First-principles data

Cu1 O2 Sc1 (P-6m2, No. 187) was studied in PBEsol, where its density of states within about 0.2 eV of the Fermi level equals 0.256 states/eV per atom and its mean Fermi velocity equals 2.144 10⁵ m/s.
Within PBE, AlBN2 (P3m1) (-4.5% biaxial strain in the (0001) plane, other dimensions held) is found to have an energy relative to the unstrained cell of 70.78 meV/atom and a mean in-plane stress, positive in tension of -33.13 GPa.
Within PBE, CaFe4Al8 (Fmm2) is found to have a formation energy of -0.35 eV/atom.
Mg1 O6 Zn5 (P3m1, No. 156) was studied in MACE-MPA-0 (machine-learned potential), where its bulk modulus equals 129 GPa.
Nb1 S1 Se3 W1 (P3m1, No. 156) (+3% (0001) biaxial strain) was studied in PBE, where its calculated band gap equals 0.00 eV.
Au1 Mn1 Sb1 (P4/nmm, No. 129) was studied in PBEsol, where its density equals 11.05 g/cm³, its mean distance to the nearest neighbour equals 2.763 Å, its lattice constant a equals 3.839 Å, its lattice constant c equals 7.619 Å and its mean distance from the Mn site to its 9 nearest neighbours equals 2.807 Å.
Within r2SCAN, a two-dimensional crystal of Hg1 Se1 Sn1 Te1 (remark: doubtful) is found to have an electron affinity of 3.72 eV.
Within B3LYP, In1 O3 Sc1 (P6₃/mmc, No. 194) is found to have a calculated smallest direct gap of 4.512 eV.
N2 Si1 Zn1 (R3m, No. 160) (+1.2% (0001) biaxial strain) was studied in LDA, where its volume equals 10.4 Å³/atom.
ordered HgS₀.₂₅Se₀.₂₅Te₀.₅ (Pm, No. 6) (external pressure of 1.5 GPa) was studied in SevenNet-0 (machine-learned potential), where its volume equals 31.5 Å³/atom.
Within optB88-vdW, ordered YIn₀.₅Ga₀.₅Se₃ (P-3m1, No. 164) is found to have a formation energy of -0.95 eV/atom.
Within PET-OMat-S (machine-learned potential), TiRuPtSi2 (I-4m2) is found to have a formation energy of -0.63 eV/atom.
Na2 O4 W1 (Fd-3m, No. 227) was studied in HSE06@PBE, where its calculated band gap equals 6.53 eV.
Bi1 Li2 O6 V1 (P4/m, No. 83) was studied in r2SCAN, where its formation energy equals -1.65 eV/atom.
Within PBEsol, Al1 Nb1 O6 Pb2 (Pmm2, No. 25) is found to have a hole mass (harmonic mean over directions) of 0.460 m_e.
Within HSE06, a sheet of InGaSe2 is found to have an ionization potential of 6.39 eV.
Within Tersoff (force field), GeSi3 (P3m1) (+3% biaxial strain in the (0001) plane) (remark: without LO-TO splitting) is found to have a highest zone-center phonon of 496 cm-1. As measured, Si0.75Ge0.25 (diamond-type random alloy, Fd-3m) has a highest zone-centre phonon of 502 cm⁻¹ (film, 300 K, Raman scattering).
sphalerite-type CdTe was studied in bond-order (force field), where its volume equals 34.1 Å³/atom. In the lab, CdTe (F-43m) shows a volume of 34.01 Å³/atom (diffraction).
Fe3 Mn1 Ni2 Pd2 (P4mm, No. 99) was studied in PBE, where its lattice constant a equals 2.676 Å, its lattice constant c equals 14.37 Å, its density equals 8.919 g/cm³ and its mean distance to the nearest neighbour equals 2.580 Å.
Within r2SCAN, Cs2BiVO4 (C2) (remark: doubtful) is found to have an electron effective mass of 2.18 m_e.
Within SevenNet-l3i5 (machine-learned potential), C1 Hf2 N1 (Cm, No. 8) is found to have a formation energy of -1.46 eV/atom.
Within PBEsol, Al1 B1 Ba1 F2 O3 (P-62c, No. 190) is found to have a volume of 11.9 Å³/atom. In experiments on Al1 B1 Ba1 F2 O3 (P63/m), the volume is 12.12 Å³/atom (diffraction).
In1 Te1 (P6₃/mmc, No. 194) (in the InSe lattice) was studied in rev-vdW-DF2, where its lowest optical phonon at the zone centre (negative if imaginary) equals 17.77 cm⁻¹.
Within PBE+D3(BJ), 1T-TiSe₂ (+0.75% (0001) biaxial strain) is found to have a lattice constant a of 3.508 Å, a lattice constant c of 5.835 Å, a density of 5.497 g/cm³, a mean distance to the nearest neighbour of 2.546 Å, a shortest distance from Ti to its first shell of neighbours of 2.546 Å and a longest distance from Ti to its first shell of neighbours of 2.546 Å. In the lab, unstrained TiSe2 (CdI2 type, P-3m1) shows a = 3.53, c = 6 Å. In the lab, unstrained TiSe2 (hexagonal, P-3m1) shows a density of 5.26 g/cm³.
SiS2-type BeCl₂ was studied in HSE06@PBE, where its calculated band gap equals 7.91 eV.
Within PET-OMAD-S (machine-learned potential), O5 Sb1 Ta1 (Pm, No. 6) is found to have a volume of 13.8 Å³/atom.
Within r2SCAN, Co1 W5 (Cmmm, No. 65) (external pressure of 7.5 GPa) is found to have a magnetic moment of 0.37 μB/atom.
La1 O3 Y1 (P3m1, No. 156) was studied in GW (G0W0@PBE), where its calculated band gap equals 5.70 eV.
zincblende GaP (-1% (001) biaxial strain) was studied in r2SCAN+D4, where its volume equals 19.8 Å³/atom. In the lab, unstrained GaP (F-43m) shows a volume of 20.24 Å³/atom (diffraction).
TaZrSi2O8 (Amm2) (at 1.5 GPa) was studied in PBEsol (remark: doubtful), where its density of states within about 0.4 eV of the Fermi level equals 0.286 states/eV per atom.
Within PBEsol, corundum-type Cr₂O₃ (-0.5% (0001) biaxial strain) is found to have a calculated band gap of 1.38 eV. In experiments on unstrained Cr2O3 (eskolaite, R-3c), the band gap is 3.5 eV.
Within PBEsol, ordered Ba₀.₅Sr₀.₅Cd₂Si₂ (Cm, No. 8) is found to have a lattice constant a of 12.18 Å, a lattice constant b of 4.536 Å, a lattice constant c of 8.919 Å, a density of 5.772 g/cm³, a mean distance to the nearest neighbour of 2.736 Å and a β of the conventional cell of 113.3 °.